DFT results

According to r2SCAN+U, tetragonal KBaCo2O4 (I-4, tetragonal) has a largest site-resolved magnetic moment of 2.79 μB, a μ0M of 0.10 T and a FM stabilisation energy against the most favourable competing order of -117 meV per magnetic atom. According to r2SCAN, hexagonal Fe3Si (P63/mmc, hexagonal) has a largest site-resolved magnetic moment of 2.51 μB, a μ0M of 1.82 T, an absolute value of the spin polarization at EF of 17 % and a FM stabilisation energy against the most favourable competing order of 51 meV per magnetic atom. In experiments on Fe3Si (Fm-3m), the ordered moment is 1.2 μB (for Fe) and the saturation magnetisation is 1.24 T. At the r2SCAN level, tetragonal Sr2Ca5Ir3N10 (P4mm, tetragonal) shows a largest site-resolved magnetic moment of 0.28 μB, a μ0M of 0.04 T, an absolute value of the spin polarization at EF of 82 % and a FM stabilisation energy against the most favourable competing order of 1 meV per magnetic atom. At the r2SCAN level, EuMgAlO4 (R3m) (remark: the magnetic order is undecided) shows a largest site-resolved magnetic moment of 5.93 μB, a μ0M of 0.82 T and a FM stabilisation energy against the most favourable competing order of 0.0 meV per magnetic atom. According to r2SCAN, tetragonal LiMn4As3 (I-4m2, tetragonal) has a largest site-resolved magnetic moment of 3.97 μB, a μ0M of 0.00 T and a FM stabilisation energy against the most favourable competing order of -392.9 meV per magnetic atom. According to r2SCAN+rVV10, tetragonal LiMnSb (P4/nmm, tetragonal) has a largest site-resolved magnetic moment of 4.00 μB, a μ0M of 0.00 T and a FM stabilisation energy against the most favourable competing order of -318 meV per magnetic atom. At the r2SCAN+U level, Ce2Mo3O10 (I4/mmm) shows a largest site-resolved magnetic moment of 0.96 μB, a μ0M of 0.00 T, an absolute value of the spin polarization at EF of 0.0 % and a FM stabilisation energy against the most favourable competing order of -25 meV per magnetic atom. According to r2SCAN, Mg2Mn4As3 (P4/nmm) (remark: the magnetic order is undecided) has a largest site-resolved magnetic moment of 4.12 μB, a μ0M of 0.00 T, an absolute value of the spin polarization at EF of 0.0 % and a FM stabilisation energy against the most favourable competing order of -103 meV per magnetic atom. At the r2SCAN+U level, monoclinic HgNiF5 (C2/c, monoclinic) shows a largest site-resolved magnetic moment of 0.96 μB, a μ0M of 0.00 T and a FM stabilisation energy against the most favourable competing order of -38 meV per magnetic atom. At the r2SCAN level, Fe2GeN3 (Cc) shows a largest site-resolved magnetic moment of 3.21 μB, a μ0M of 0.00 T and a FM stabilisation energy against the most favourable competing order of -318 meV per magnetic atom. At the r2SCAN level, tetragonal Sr2CuPtO6 (I4/m, tetragonal) shows a largest site-resolved magnetic moment of 0.80 μB, a μ0M of 0.29 T, an absolute value of the spin polarization at EF of 99 % and a FM stabilisation energy against the most favourable competing order of 38 meV per magnetic atom. According to r2SCAN, tetragonal CsFePd3As2 (I4/mmm, tetragonal) has a largest site-resolved magnetic moment of 2.91 μB, a μ0M of 0.00 T, an absolute value of the spin polarization at EF of 0.0 % and a FM stabilisation energy against the most favourable competing order of -352 meV per magnetic atom. According to r2SCAN+U, tetragonal CrTiO4 (I41md, tetragonal) has a largest site-resolved magnetic moment of 1.84 μB, a μ0M of 0.39 T, an absolute value of the spin polarization at EF of 100 % and a FM stabilisation energy against the most favourable competing order of 23.8 meV per magnetic atom. At the r2SCAN level, trigonal NiRhH (P3m1, trigonal) shows a largest site-resolved magnetic moment of 0.71 μB, a μ0M of 0.50 T, an absolute value of the spin polarization at EF of 52 % and a FM stabilisation energy against the most favourable competing order of 24.2 meV per magnetic atom. At the r2SCAN+rVV10 level, ScCrN2 (Fmmm) shows a largest site-resolved magnetic moment of 2.33 μB, a μ0M of 0.00 T and a FM stabilisation energy against the most favourable competing order of -151 meV per magnetic atom. At the r2SCAN+U level, triclinic Ag3Cu3Mn2O10 (P-1, triclinic) shows a largest site-resolved magnetic moment of 2.67 μB, an absolute value of the spin polarization at EF of 6 % and a FM stabilisation energy against the most favourable competing order of -59 meV per magnetic atom. According to PBE, triclinic Zn3Mn5O12 (P1, triclinic) has a largest site-resolved magnetic moment of 3.58 μB, a μ0M of 0.00 T and a FM stabilisation energy against the most favourable competing order of -67 meV per magnetic atom. At the r2SCAN+U level, orthorhombic V3O5 (Cmc21, orthorhombic) shows a largest site-resolved magnetic moment of 1.43 μB. When V3O5 (P2/c) is measured, the ordered moment is 0.67 μB (for V, 1.5 K, neutron powder diffraction). At the r2SCAN+rVV10 level, rhombohedral MnS (R-3m, rhombohedral) shows a largest site-resolved magnetic moment of 4.01 μB, a μ0M of 0.00 T and a FM stabilisation energy against the most favourable competing order of -281.6 meV per magnetic atom. In experiments on MnS (α, Fm-3m), the ordered moment is 5 μB (for Mn, low temperature, neutron diffraction). At the r2SCAN+rVV10 level, spinel Ni3Se4 shows a largest site-resolved magnetic moment of 0.42 μB, a μ0M of 0.04 T and an absolute value of the spin polarization at EF of 51 %. At the r2SCAN level, tetragonal KMnAs (P4/nmm, tetragonal) shows a largest site-resolved magnetic moment of 4.09 μB, a μ0M of 0.00 T and a FM stabilisation energy against the most favourable competing order of -370 meV per magnetic atom. In experiments on it, the ordered moment is 4.03 μB (for Mn, at 14 K, by neutron diffraction). According to r2SCAN, rhombohedral CuCoO3 (R-3, rhombohedral) has a largest site-resolved magnetic moment of 0.82 μB, a μ0M of 0.00 T and a FM stabilisation energy against the most favourable competing order of -29 meV per magnetic atom. At the r2SCAN level, ScTiVH7 (Cmcm) shows a largest site-resolved magnetic moment of 1.30 μB, a μ0M of 0.00 T, an absolute value of the spin polarization at EF of 0.0 % and a FM stabilisation energy against the most favourable competing order of -12.3 meV per magnetic atom. At the r2SCAN+U level, cubic Ba2MnUO6 (Fm-3m, cubic) shows a largest site-resolved magnetic moment of 4.17 μB, a μ0M of 0.38 T and a FM stabilisation energy against the most favourable competing order of 1 meV per magnetic atom.